Crystal & Space group & System & Theory & Result & lab value \\
\hline
orthorhombic MgGeN2 & Pna21 & C substituting for N (site 2 of 2), 1 in 16 & LDA & cell parameter a 5.459 Å; unit-cell parameter b 6.593 Å; unit cell dimension c 5.182 Å; ⟨d_NN⟩ (dopant site, 4-fold coordination) 2.024 Å; lattice volume change on a per-atom basis 1.044 % & - \\
C14 ZrMn2 & P63/mmc & - & PBEsol & cell parameter a 4.859 Å; unit cell dimension c 8.094 Å; mass per unit volume 8.072 g/cm³; average nearest-neighbor distance ⟨d_NN⟩ 2.556 Å; shortest interatomic distance 2.385 Å & a = 5.036 Å \\
Al4P3As & Amm2 & under -1% of biaxial strain in the (001) plane & PBE & cell parameter a 3.893 Å; unit-cell parameter b 7.786 Å; unit cell dimension c 11.23 Å & - \\
rhombohedral BiFeO3 & - & iron-site titanium (TiFe), 1 in 6 & PBEsol & cell parameter a 5.564 Å; unit cell dimension c 13.66 Å; ⟨d_NN⟩ (dopant site, 6-fold coordination) 1.983 Å; lattice volume change on a per-atom basis 0.861 % & - \\
CaIn2 & P63/mmc & - & PBEsol & cell parameter a 4.874 Å; unit cell dimension c 7.638 Å; mass per unit volume 5.700 g/cm³; average nearest-neighbor distance ⟨d_NN⟩ 3.008 Å; shortest interatomic distance 2.906 Å & a = 4.9, c = 7.75 Å (CaIn2 type) \\
HfZr2Se5Te & Cm & - & PBE+D3(BJ) & cell parameter a 13.96 Å; unit-cell parameter b 3.739 Å; unit cell dimension c 8.970 Å; mass per unit volume 6.512 g/cm³; average nearest-neighbor distance ⟨d_NN⟩ 2.687 Å; angle β between the conventional lattice vectors a and c 105.8 deg & - \\
Ba2YRuO6 & Fm-3m & Ca substituting for Y, 1 in 4 & PBEsol & cell parameter a 8.310 Å; ⟨d_NN⟩ (dopant site, 6-fold coordination) 2.245 Å; lattice volume change on a per-atom basis -0.056 % & - \\
HfTiO4 & P-421m & - & PBEsol & cell parameter a 4.703 Å; unit cell dimension c 6.149 Å; mass per unit volume 7.088 g/cm³; average nearest-neighbor distance ⟨d_NN⟩ 1.969 Å; shortest interatomic distance 1.941 Å & HfTiO4 (Pbcn): density 7.21 g/cm³ \\
GaSb & P3m1 & - & r2SCAN & cell parameter a 4.323 Å; unit cell dimension c 7.131 Å & - \\
NaRuO2 & R-3m & - & PBE & cell parameter a 3.101 Å; unit cell dimension c 16.04 Å; mass per unit volume 5.821 g/cm³; average nearest-neighbor distance ⟨d_NN⟩ 2.170 Å; shortest interatomic distance 2.097 Å & a = 3.018, c = 16.493 Å (diffraction) \\
CuCr2Se4 & I41/amd & chromium-site cobalt (CoCr), 1 in 8 & LDA & cell parameter a 7.106 Å; unit cell dimension c 10.04 Å; ⟨d_NN⟩ (dopant site, 6-fold coordination) 2.365 Å; lattice volume change on a per-atom basis -1.358 % & - \\
TaAlB4 & Pmmm & - & PBE & cell parameter a 3.034 Å; unit-cell parameter b 3.327 Å; unit cell dimension c 5.273 Å & - \\
Ag2CuSn & Pmm2 & silver-site gold (AuAg) (site 1 of 3), 12.5% Au & PBE & cell parameter a 4.693 Å; unit-cell parameter b 5.979 Å; unit cell dimension c 5.113 Å; ⟨d_NN⟩ (dopant site, 12-fold coordination) 2.955 Å; lattice volume change on a per-atom basis 0.086 % & - \\
Si4GeC3 & P-43m & carbon-site antimony (SbC), 1 in 12 & PBE & cell parameter a 4.776 Å; ⟨d_NN⟩ (dopant site, 4-fold coordination) 2.498 Å; lattice volume change on a per-atom basis 5.853 % & - \\
half-Heusler MgNiBi & - & - & PBE & cell parameter a 6.276 Å; mass per unit volume 7.844 g/cm³; average nearest-neighbor distance ⟨d_NN⟩ 2.718 Å; shortest interatomic distance 2.718 Å & a = 6.162 Å (MgAgAs type) \\
BiSbS3 & C2/m & - & r2SCAN+D3(BJ) & cell parameter a 14.39 Å; unit-cell parameter b 3.857 Å; unit cell dimension c 9.370 Å; mass per unit volume 5.489 g/cm³; average nearest-neighbor distance ⟨d_NN⟩ 2.540 Å; angle β between the conventional lattice vectors a and c 96.58 deg & - \\
Ta3CN2 & Cm & tantalum-site bismuth (BiTa) (6-fold site), 1 in 18 & PBE & cell parameter a 5.258 Å; unit-cell parameter b 9.317 Å; unit cell dimension c 2.975 Å; ⟨d_NN⟩ (dopant site, 6-fold coordination) 2.410 Å; lattice volume change on a per-atom basis 3.249 % & - \\
zinc-blende AlAs & F-43m & Be substituting for Al, 1 in 27 & PBE & cell parameter a 5.714 Å; ⟨d_NN⟩ (dopant site, 4-fold coordination) 2.317 Å; lattice volume change on a per-atom basis -0.970 % & - \\
WMo3Se2Te6 & Pm & - & r2SCAN+rVV10 & cell parameter a 6.033 Å; unit-cell parameter b 3.483 Å; unit cell dimension c 14.03 Å; angle β between the conventional lattice vectors a and c 90.03 deg & - \\
chalcopyrite CdGeAs2 & I-42d & - & r2SCAN & cell parameter a 5.987 Å; unit cell dimension c 11.27 Å & a = 5.942 Å (chalcopyrite, X-ray diffraction) \\
ZnGeN2 & R3m & - & PBE & cell parameter a 3.224 Å; unit cell dimension c 15.97 Å; mass per unit volume 5.753 g/cm³; average nearest-neighbor distance ⟨d_NN⟩ 1.892 Å; shortest interatomic distance 1.794 Å & - \\
Pt3PdSi4 & Pm & - & PBEsol & cell parameter a 5.557 Å; unit-cell parameter b 3.587 Å; unit cell dimension c 5.940 Å & - \\
Bi4TeSe2 & C2/m & - & PBE+D3(BJ) & cell parameter a 7.514 Å; unit-cell parameter b 4.340 Å; unit cell dimension c 13.60 Å; mass per unit volume 8.550 g/cm³; average nearest-neighbor distance ⟨d_NN⟩ 2.993 Å; mean bond length at the Te site for 3-fold coordination 3.228 Å & - \\
CdMgW2O8 & P2 & - & PBE & cell parameter a 4.906 Å; unit-cell parameter b 5.893 Å; unit cell dimension c 5.073 Å & - \\